Computed values

C2ONSF in No. 62 was studied in r2SCAN+D4, where its computed bandgap energy equals 4.65 eV. Within HSE06, N2S5O6 in P1 is found to have a computed bandgap energy of 2.91 eV. Within HSE06, Pb(AsF6)F in No. 2 is found to have a computed bandgap energy of 6.14 eV. Na5AuBi2 in No. 12 was studied in HSE06, where its computed bandgap energy equals 0.54 eV. Cs2NaIrF6 in No. 164 was studied in HSE06, where its computed bandgap energy equals 4.80 eV. Rb2Mn3Cl12 in No. 81 was studied in PBE, where its computed bandgap energy equals 0.00 eV. K2AuMoF6 in No. 164 was studied in r2SCAN+U, where its computed bandgap energy equals 1.47 eV. indium(I) bromide in No. 63 was studied in HSE06, where its computed bandgap energy equals 1.48 eV. As measured, it has a band gap of 2.13 eV (single crystal, 2 K, wavelength-modulated absorption). tungsten thiotetrabromide in No. 79 was studied in GW (G0W0 from r2SCAN), where its computed bandgap energy equals 2.72 eV. Nd2MgO2Se2 in No. 137 was studied in PBE (remark: 4f levels left out), where its computed bandgap energy equals 2.52 eV. Al4Si2C5 in No. 166 (non-spin-polarized) was studied in r2SCAN, where its computed bandgap energy equals 1.35 eV. Within PBE, lanthanum nitride in No. 194 is found to have a computed bandgap energy of 0.40 eV. Within PBE, potassium cobalt fluoride in No. 123 is found to have a computed bandgap energy of 0.00 eV. FrCs2Cd3As3 in P-62m was studied in HSEsol, where its computed bandgap energy equals 0.38 eV. lithium orthovanadate in No. 121 was studied in r2SCANh, where its computed bandgap energy equals 5.46 eV. When Li3VO4 (Pmn21) is measured, the optical gap is 3.87 eV (single crystal, UV-visible transmission edge). Within r2SCAN, CsCrVF6 in No. 74 is found to have a computed bandgap energy of 0.00 eV. Within HSE06, Bi3AlO6 in R3 is found to have a computed bandgap energy of 3.20 eV. Na2CuTe2 in No. 139 was studied in r2SCAN+rVV10, where its computed bandgap energy equals 0.21 eV. NiTa2Se2S3 in No. 63 was studied in HSE06, where its computed bandgap energy equals 0.00 eV. MgPt3O6 in No. 65 was studied in HSE06, where its computed bandgap energy equals 1.33 eV. Cu2As2Te3I2 in No. 164 was studied in HSE06, where its computed bandgap energy equals 0.83 eV. Within r2SCAN+U, beryllium molybdate in No. 152 is found to have a computed bandgap energy of 4.57 eV. Within r2SCAN, Ra5Te4Se in I4/m is found to have a computed bandgap energy of 2.29 eV. Within HSE06, Cs2CaScBr6 in No. 160 is found to have a computed bandgap energy of 1.41 eV. Cs2PbSe2 in No. 15 was studied in PBE, where its computed bandgap energy equals 1.59 eV. Within r2SCANh, K2ZnGeO4 in No. 82 is found to have a computed bandgap energy of 4.48 eV. Within HSE06, SrLuMgInSe5 in Cmc21 is found to have a computed bandgap energy of 1.96 eV. PtSnI6 in No. 146 was studied in PBE, where its computed bandgap energy equals 0.63 eV. Within optB86b-vdW, PdIn4Br4 in P-43m is found to have a computed bandgap energy of 0.73 eV. Na2Be4CP2 in I4/mmm was studied in DD-RSH-CAM, where its computed bandgap energy equals 1.19 eV. RbBaI3 in No. 148 was studied in HSE06, where its computed bandgap energy equals 5.07 eV. Within HSE06, InAlP2 in No. 122 is found to have a computed bandgap energy of 2.34 eV. In experiments on In0.5Al0.5P (zincblende random alloy, F-43m), the smallest direct gap is 2.6 eV (film, low-temperature optical absorption).